Computed values

[r²SCAN] La2AuAl7 in P-4m2, on the lattice of Sr2AuAl7 (remark: doubtful): density of states within about 0.2 eV of the Fermi energy = 0.289 states/eV per atom
[BEEF-vdW] WS2 in R-3m: density of states within about 0.4 eV of the Fermi energy = 0.456 states/eV per atom, highest Γ-point phonon frequency of the simulation cell = 368.9 1/cm
[LDA] InLuP2O8 in I-4m2: electron effective mass = 0.50 mₑ
[MACE-MPA-0 (machine-learned potential)] In2Cu2STe3 in C2 (remark: without LO-TO splitting): highest-frequency Γ mode without LO–TO splitting = 260 1/cm
[r²SCAN] Pd2IrNb3 in P4/mmm: E_f = -0.4 eV atom⁻¹
[MACE-MPA-0 (machine-learned potential)] AlW2 in I4/mmm: VRH shear modulus G = 88.96 GPa, VRH Young's modulus = 238.1 GPa, stiffness matrix element C11 = 368.2 GPa, stiffness matrix element C12 = 215.5 GPa, stiffness matrix element C13 = 176.3 GPa, stiffness matrix element C33 = 344.8 GPa
[GGA-PBEsol] IrPdGe in P63mc: frequency of the lowest Γ-point optical mode (negative values denote imaginary frequencies) = 89.54 1/cm, phonon contribution to the basal-plane electrical resistivity at 300 K = 8.226 uOhm cm, phonon-limited resistivity along the c axis at 300 K = 18.90 uOhm cm, λep = 0.270, electronic mean free path ℓ at 300 K = 13.96 nm
[r²SCAN+D3(BJ)] Te2P2Se in R-3m: directional harmonic mean hole mass ⟨1/mh*⟩⁻¹ = 0.219 mₑ
[r²SCAN] Re2NbZr in P4/mmm, +1.12% shear deformation between [100] and [001]: frequency of the lowest Γ-point optical mode (negative values denote imaginary frequencies) = 125.7 1/cm
[LDA] NbTiSe4 in P2/m: density of states within about 0.2 eV of the Fermi energy = 0.527 states/eV per atom
[PET-OMat-S+D3(BJ) (machine-learned potential)] Al5In2As7 in I-4m2: stiffness matrix element C44 = 45.08 GPa, Poisson's ratio from the Hill-averaged bulk and shear moduli = 0.282, hardness (Vickers, empirical estimate) = 5.182 GPa, aggregate compressional wave velocity VP = 5.102 km/s, polycrystalline transverse sound velocity = 2.811 km/s, θD from elastic constants = 322.1 K
[PET-OMat-S (machine-learned potential)] CdSb-type ZnAs, pressure: 8 GPa: mean κ_lat (T = 300 K) = 3.392 W m-1 K-1, isotropic average of the lattice thermal conductivity tensor at 300 K in the absence of isotopic disorder = 3.411 W m-1 K-1; vs experimental value: ZnAs (Pbca) at ambient pressure: thermal conductivity = 2 W/(m K) (295 K, total conductivity measured at 2-400 K)
[PET-OMAD-S (machine-learned potential)] Pb2ZnSnS4 in Pmm2: average volume per atom = 23 Å³ per atom
[vdW-DF2] Mn2LaSb2 in P-3m1: E_f = -0.3 eV atom⁻¹
[LAK] Ti2HfO in Cmmm: E_f = -1.5 eV atom⁻¹
[GGA-PBEsol] InSbF6 in C2/m, +0.75% shear deformation between [100] and [010] (remark: without LO-TO splitting): highest-frequency Γ mode without LO–TO splitting = 537 1/cm
[r²SCAN] ordered Sn0.5Ge0.4Si0.1 in I-4: density of states within about 0.4 eV of the Fermi energy = 0.029 states/eV per atom, highest Γ-point phonon frequency of the simulation cell = 329.2 1/cm, E_mix (ref. Ge9Si and Sn9Si, both I-4) = 32.20 meV per atom
[GGA-PBEsol] SnIn3La2 in Cm: electrical resistivity at 300 K = 68 uOhm cm
[GGA-PBEsol] Rb2VF4 in I4/mmm, +1% biaxial strain in the (001) plane: average volume per atom = 17 Å³ per atom
[PET-OMat-S+D3(BJ) (machine-learned potential)] SiSSe in C2/m, pressure: 3 GPa: frequency of the lowest Γ-point optical mode (negative values denote imaginary frequencies) = 78.61 1/cm
[HSE] HgCu2Zr in Fm-3m: density of states within about 0.2 eV of the Fermi energy = 0.264 states/eV per atom, ⟨vF⟩ = 6.948 10⁵ m/s
[r²SCAN] Ba4H4At3Br in I4mm: calculated minimum direct band gap = 3.281 eV
[r²SCAN] TaTlRa2O6 in Fm-3m: E_f = -2.6 eV atom⁻¹
[evGW0@r²SCAN] Al2GaInN4 in I-42m, (001) plane strained biaxially by -1.2%: calculated minimum direct band gap = 3.419 eV
[r²SCAN] Hg2ZnAu6Pt3 in Cmm2: frequency of the lowest Γ-point optical mode (negative values denote imaginary frequencies) = 38.50 1/cm
[GGA-PBEsol] InPd in P6/mmm: electrical resistivity at 300 K = 10 uOhm cm
[GGA-PBEsol] NiKF2Cl2 in P4/mmm (remark: without LO-TO splitting): highest-frequency Γ mode without LO–TO splitting = 476 1/cm
[r²SCAN] TiGe in P63/mmc: density of states within about 0.2 eV of the Fermi energy = 0.285 states/eV per atom, ⟨vF⟩ = 3.425 10⁵ m/s, Drude plasma energy ħω_p averaged over directions = 2.362 eV, Drude plasma frequency for light polarized in the basal plane = 2.202 eV, Drude plasma frequency for light polarized along c = 2.654 eV, ρ0λ averaged over transport directions = 38.65 10⁻¹⁶ Ω m²
[HSE] PbHgCu2Te4 in I-42m: E_f = -0.2 eV atom⁻¹
[r²SCAN] NiNb2 in I4/mcm (remark: without LO-TO splitting): highest-frequency Γ mode without LO–TO splitting = 317 1/cm
[optB88-vdW] GaAlInScN4 in Cm (remark: doubtful: it includes the strain energy of another functional's geometry): E_mix (ref. ScInAl2N4 and ScInGa2N4, both Cm) = 1.308 meV per atom
[HSE] SnCs2Cl5I in I4mm: θD from elastic constants = 114.9 K